Compound	Symmetry	System	Functional	Calculated band-gap energy [eV]	experiment
wurtzite gallium monoarsenide(10$\bar{1}$0)	-	3.4 Å film	LDA	1.74	bulk GaAs (zincblende, F-43m): band gap 1.42 eV (300 K, spectroscopic ellipsometry)
tungsten molybdenum sulfide WMoS$_{4}$	Pmma	-	PBE0@PBE	1.94	WMoS4 (alloy, P63/mmc): band gap 1.4 eV (photoluminescence at ambient conditions)
indium gallium aluminum phosphide In$_{2}$GaAlP$_{4}$	Cm	-	r²SCAN+D4	1.70	Al0.25Ga0.25In0.5P (alloy, F-43m): band gap 2.25 eV (disordered alloy, at direct-indirect crossover composition)
Ti2TaNbC4	Cm	-	LDA	0.00	-
GeBi2Te4	R-3m	-	LDA	0.42	band gap 0.18 eV
monoclinic disodium carbonate	-	-	PBE	4.12	-
lutetium cobalt manganese silicide LuCoMnSi$_{2}$	I$\bar{4}$m2	(100)-oriented surface, 7.7 Å film	r²SCAN+rVV10	0.00	-
Al2AsP	P-4m2	-	GW (G₀W₀@PBE)	1.86	-
Fe2Co2PdPtNi2	R3m	-	PBEsol	0.00	-
magnesium zinc oxide MgZnO$_{2}$	P3m1	(11$\bar{2}$0)-oriented surface, 4.9 Å film	HSE06@PBE	3.71	MgZnO2 (alloy, P63mc): band gap 4.5 eV (film)
Ta2NbVSe16	I422	-	PBEsol	0.00	-
LiAg3H4F8	R-3m	-	vdW-DF2	1.87	-
BaMgC$_{2}$O$_{6}$(11$\bar{2}$0)	R$\bar{3}$m	10.2 Å film	HSE06@PBE	5.83	-
wurtzite aluminium arsenide(10$\bar{1}$0)	P6$_{3}$mc	10.4 Å film	HSE06	2.25	bulk AlAs (F-43m): band gap 2.16 eV (298 K)
Au$_{2}$AgSn intermetallic	P$\bar{6}$m2	(11$\bar{2}$0)-oriented surface, 6.3 Å film	PBEsol	0.00	-
GaAl4P5	Imm2	(100) surface, 3.9 Å film	HSE06@PBE	3.04	-